Within r2SCAN, LaRu₂Ga₂B in P4/mmm, No. 123 is found to have a mean atomic volume of 16.5 Å^3/atom. Within HSE06, Ti₂SnN in P6₃/mmc, No. 194 is found to have a mean atomic volume of 14.3 Å^3/atom. Within r2SCAN, Ta₂NbSi₃C₆ in P3m1, No. 156 is found to have a mean atomic volume of 12.3 Å^3/atom. Within SevenNet-l3i5 (machine-learned potential), Ti2CoSi in F-43m is found to have a mean atomic volume of 13.7 Å^3/atom. Within HSE06+D3(BJ), 3R-WS₂ in R3m, No. 160 (P = 0.5 GPa) is found to have a mean atomic volume of 16.5 Å^3/atom. Measurements on WS2 (R3m) at ambient pressure find a volume of 17.74 Å³/atom (diffraction). Within HSE06, TiCoCu in Cmcm, No. 63 is found to have a mean atomic volume of 12.4 Å^3/atom. ordered FrRb₃Te₁.₅Se₀.₅ in Fmm2, No. 42 was studied in PBEsol, where its mean atomic volume equals 50.3 Å^3/atom. Within r²SCAN+SOC, Rb2SnMg2Te4 in C2/m is found to have a mean atomic volume of 36.6 Å^3/atom.